Benchmark for klockmannite CuSe (P63/mmc)

Density
- expt.: 6 g/cm³
- expt.: 5.99 g/cm³ (klockmannite (α))
- expt.: 6.122 g/cm³ (klockmannite, 298 K, X-ray density)
- expt.: 6.03 g/cm³ (α, klockmannite, directly measured density)
- calculated, r²SCAN: 5.95 g/cm³
- calculated, r2SCAN+rVV10: 6.04 g/cm³
- calculated, LDA: 6.282 g/cm³
- calculated, r2SCAN+D3(BJ): 6.068 g/cm³
- calculated, PBE: 5.745 g/cm³
- calculated, PBEsol: 6.083 g/cm³
- calculated, PBE+D3(BJ): 5.994 g/cm³

Formation energy
- expt.: -39.6 kJ/mol, or -0.205 eV per atom (formation enthalpy, at 298 K, by calorimetry)
- expt.: -33.5 kJ/mol, or -0.1736 eV/atom (formation enthalpy, powder, 298.15 K, EMF)
- expt.: -41 kJ/mol, or -0.21 eV/atom (formation enthalpy, 298 K, thermochemical tables)
- calculated, r2SCAN+D3(BJ): -0.157 eV/atom
- calculated, RPA, on the r2SCAN structure: -0.2 eV/atom
- calculated, r²SCAN: -0.181 eV/atom
- calculated, r2SCAN-L: -0.156 eV/atom
- calculated, optB86b-vdW: -0.097 eV/atom
- calculated, revPBE+D3: 0.015 eV/atom
- calculated, B3LYP: -0.234 eV/atom
- calculated, PET-OMATPES (a learned potential that was trained on r2SCAN), at its own relaxed structure and not DFT's: -0.181 eV/atom
- calculated, HSE06: -0.212 eV/atom
- calculated, PBE: -0.125 eV/atom
- calculated, LDA: -0.09 eV/atom
- calculated, HSEsol: -0.21 eV/atom
- calculated, PBEsol: -0.1 eV/atom
- calculated, r2SCAN+D4: -0.165 eV/atom

Lattice constant c
- expt.: 17.243 Å (B18)
- calculated, r²SCAN: 17.34 Å
- calculated, BLYP: 18.08 Å
- calculated, r2SCAN0: 17.29 Å
- calculated, B3LYP: 17.82 Å
- calculated, LDA: 16.98 Å
- calculated, PBEsol: 17.18 Å
- calculated, HSEsol: 17.13 Å
- calculated, r2SCAN+rVV10: 17.23 Å
- calculated, PBE: 17.55 Å
- calculated, HSE06+D3: 17.02 Å
- calculated, PBE0: 17.38 Å
- calculated, PBE+D3: 17.21 Å
- calculated, HSE06: 17.38 Å
- calculated, vdW-DF2: 18.31 Å